HISS predicts that K at the Ba position (K_Ba) in Ba2In2O5 (barium indate) (space group C2/m, No. 12) (25% K-doped) has a theoretical widest gap near the Fermi level of 3.211 eV, a theoretical gap between filled and empty levels of 3.211 eV, a net spin moment of the cell of 1 μB and a largest spin moment on one atom of 0.617 μB. As measured, Ba2In2O5 (Ima2) has an optical gap of 2.94 eV (at an unstated temperature, by diffuse reflectance spectroscopy, on a polycrystal).
HSE06 predicts that Ni at the Nb position (Ni_Nb) in Ba2LaNbO6 (space group C2/m, No. 12) (1 in every 4 substituted) has a substitution energy of 10.36 eV.
GGA-PBEsol predicts that the La4Te3S (11-20) surface (space group R-3m, No. 166) (8.7 Å thin film) has a theoretical band gap of 0.00 eV.
GGA-PBEsol predicts that vanadium at the Zr position (8-fold site) in Zr5Ga3 (space group P63/mcm, No. 193) (1 in every 20 substituted) has a substitution energy of 0.48 eV.